SevenNet-l3i5 (machine-learned potential) predicts that a (0001) slab of rhombohedral Pb₃Ba [R3̄m] (d_slab = 22.9 Å) has a surface energy of 0.08 J/m2.
PBEsol predicts that orthorhombic NbTiO₄ [Cmmm] (remark: doubtful: it includes the strain energy of another functional's geometry) has a formation energy from the elements of -2.87 eV atom⁻¹.
PBE predicts that F substituting for S (site 3 of 3) in WMo3S3Te5 [P1] (1 in 6) has a total spin moment per cell of 0.998 Bohr magnetons and a maximum local spin moment of 0.892 Bohr magnetons.
EAM (force field) predicts that tetragonal PdPtFe₂ [P4/mmm] has a min. optical phonon freq. at Γ (imag. as negative) of 90.54 cm^-1.
PBE gives rhombohedral ordered LiTa₀.₅Nb₀.₅O₃ [R3] (remark: doubtful: it includes the strain energy of another functional's geometry) a formation energy from the elements of -2.67 eV atom⁻¹.
PBEsol predicts that the (010) surface of Ta2O5 [Pmmn] (13.1 Å film) (remark: doubtful: it includes the strain energy of another functional's geometry) has a surface energy of 0.86 J/m2.
r2SCAN gives a (112̄0) slab of trigonal Mn₂SrAs₂ [P3̄m1] (d_slab = 4.0 Å) (remark: not the ground state; doubtful: it includes the strain energy of another functional's geometry) a surface energy of 0.63 J/m2.
LDA gives a neutral Pb-on-Pt antisite defect (Pb_Pt) (site 3 of 4) in orthorhombic PbHgPt₁₀Si₂ [Pmmm] (28-atom supercell, referenced to the pure elements) (remark: doubtful: it includes the strain energy of another functional's geometry) an energy of formation of 0.48 eV.
PBEsol gives In substituting for Mg in CaMgNi4 [F-43m] (1 in 4) a ΔE_sub of -0.17 eV.
B3LYP predicts that a Bi substitutional on Si (Bi_Si) in rutile-type SiO₂ (substituted fraction x = 1/8) has a theoretical largest gap near EF of 3.114 eV and a theoretical occupied-unoccupied gap of 0.000 eV. Experiment gives undoped SiO2 (P42/mnm) an optical gap of 8.75 eV (single crystal, 290 K, optical absorption threshold).
PBEsol+D3 gives a freestanding sheet of tetradymite-type Sb₂SeTe₂ (1 layer thick) an electron affinity (EA) of 4.33 eV.
HSEsol predicts that a sheet of Sb4SeS5 has a theoretical band gap of 1.79 eV.
MACE-MPA-0 (machine-learned potential) predicts that the (001) surface of rutile GeO2 [P42/mnm] (7.2 Å film) has a surface energy of 1.96 J/m2.
r2SCAN gives tetragonal NiFeMn₂ [P4/mmm] (remark: doubtful: it includes the strain energy of another functional's geometry) a formation energy from the elements of -0.02 eV atom⁻¹.
PBEsol predicts that a N substitutional on O (N_O) (site 2 of 4) in tetragonal SnHf₂Ba₃O₉ [P4/mmm] (5.56% N substitution) has a total spin moment per cell of 1.002 Bohr magnetons and a maximum local spin moment of 0.509 Bohr magnetons.
WC gives CoZn [P63/mmc] (remark: doubtful) an average vF of 2.553 10⁵ m/s.